[DFT-HSE06] SrCaPt6Al4 in P6/mmm, on the lattice of SrCaPt6Ga4 (remark: doubtful): average DOS within approximately ±0.4 eV of the Fermi level = 0.208 states/eV per atom
[optB88-vdW] Mo2W5 in R-3m: calculated bandgap = 0.00 eV
[DFT (LDA)] AuAlSTe in I212121 (remark: doubtful: it includes the strain energy of another functional's geometry): formation energy = -0.43 eV per atom
[HSE06+D3] S in C2/c, +1.5% biaxial strain in the (100) plane: a-axis lattice constant = 12.67 Å, cell length b = 10.68 Å, c-axis lattice parameter = 8.841 Å, D_calc = 1.879 g/cm^3, avg. NN distance r_NN = 2.027 Å, shortest bond length from S to its first coordination sphere = 2.019 Å; vs experiment: unstrained S (S8 molecular solid, Fddd): density = 2.07 g/cm³ (298 K)
[WC] V2Cu in Fmmm: average DOS within approximately ±0.2 eV of the Fermi level = 0.803 states/eV per atom, mean carrier speed at the Fermi energy = 3.364 10⁵ m/s, VRH shear modulus G = 58.95 GPa, Young's modulus E in the Hill approximation = 159.9 GPa, Poisson's ratio ν_H in the Hill approximation = 0.356, isotropic aggregate V_P = 5.996 km s⁻¹
[DD-r2SCANH] WMo2Se6 in P-6m2, biaxially strained by +1.5% in the (0001) plane: calculated minimum direct energy gap = 1.708 eV
[DFT-PBEsol] Hf3ZrBi2P2 in P3m1: frequency of the lowest Γ-point optical mode (negative values denote imaginary frequencies) = 70.15 cm-1
[DFT-PBEsol] MoCo3B2 in P6/mmm: V/N = 9.4 Å³/atom
[MS-PBEl] SrZnSn2 in Cmcm: average DOS within approximately ±0.2 eV of the Fermi level = 0.275 states/eV per atom
[DFT-HSE06] NaNbTe2 in P-6m2: electron effective mass m* = 0.43 m_0
[DFT-r2SCAN] Ta8Co2AlGa in P422, biaxially strained by -1% in the (001) plane: V/N = 16.0 Å³/atom
[DD-RSH-CAM] C6Al2Cl10N2S4 in P-1, 2 GPa: calculated minimum direct energy gap = 2.285 eV
[PET-OMat-S (machine-learned potential)] Ag2Ir5 in I4/mmm: bulk modulus = 210 GPa
[HSE06+D3] CF4 in C2/c: frequency of the lowest Γ-point optical mode (negative values denote imaginary frequencies) = 36.61 cm-1
[rev-vdW-DF2] In2H2FBr3 in P3m1: calculated minimum direct energy gap = 1.387 eV
[r2SCAN+D3(BJ)] C5H4N2O3S2 in P-1, 1.5 GPa: frequency of the lowest Γ-point optical mode (negative values denote imaginary frequencies) = 73.03 cm-1
[PBEsol0] C3H5NTe2 in P-1: calculated minimum direct energy gap = 3.565 eV
[revTPSS] ZrTe3 in P4/mmm: formation energy = -0.13 eV per atom
[DFT-r2SCAN] V3W5 in Im-3m, uniaxial strain ε = +2.4% along [111] (remark: doubtful): ΔE vs. the undeformed cell = 5.919 meV per atom
[PET-OMAD-S (machine-learned potential)] La7YO12 in Pm, at 6 GPa: V/N = 14.5 Å³/atom
[DFT-HSE06] MnPt3Ni12 in P4/mmm, fixed MnCo3Ni12 cell: magnetic moment = 0.95 μ_B/atom
[DFT-PBEsol] BN in P42/mnm: V/N = 6.1 Å³/atom; vs experiment: BN (F-43m): volume = 5.91 Å³/atom (diffraction)
[DFT-HSE06] LaIn2 in P6/mmm: calculated bandgap = 0.00 eV
[DFT-r2SCAN] Nb2WCo5 in Imm2: average DOS within approximately ±0.2 eV of the Fermi level = 1.089 states/eV per atom